First-principles data

| compound | space group | case | functional | remark | volume [Å³ per atom] | expt. |
|---|---|---|---|---|---|---|
| Al1 O8 Rb1 Se2 | P3̄m1 | - | SevenNet-l3i5 (machine-learned potential) | - | 16.9 | - |
| As1 Ba1 F1 Mg1 | P4/nmm | - | PET-MAD-S 1.6 (machine-learned potential) | - | 23.1 | - |
| Sc3UCo6Ge2 | P3m1 | +2% biaxial strain in the (0001) plane | HISS | - | 14.1 | - |
| Na₂HgSnCl₆ (sodium mercury tin chloride) | R3 | - | DFT (r2SCAN) | - | 26.6 | - |
| Ru3AlCo3 | R3m | - | DFT-PBEsol | not the ground state | 12.3 | - |
| Al3 B1 N3 P1 | Cm | - | DFT (r2SCAN) | - | 11.3 | - |
| C₄H₁₂F₄O₂Se₂Sn₂ | P1̄ | +1.2% [100] uniaxial strain | HSE06+D3 | - | 12.3 | - |
| K₂CaSnSe₄ (potassium calcium tin selenide) | P2/m | - | PET-MAD-S 1.6 (machine-learned potential) | - | 28.7 | - |
| YSc2AlN4 | C2/m | - | MACE-MPA-0 (machine-learned potential) | - | 11.6 | - |
| Ag1 C2 N3 | Pnma | -2.4% equibiaxial strain in (100) | DFT (r2SCAN) | - | 14.1 | unstrained Ag1 C2 N3 (Pnma): volume = 14.53 Å³/atom (diffraction) |
| RuCo₃ intermetallic | P6̄m2 | - | DFT (r2SCAN) | doubtful | 11.6 | - |
| Ge3 S1 Se3 Te2 | P3m1 | - | r²SCAN+D3(BJ) | - | 23.9 | - |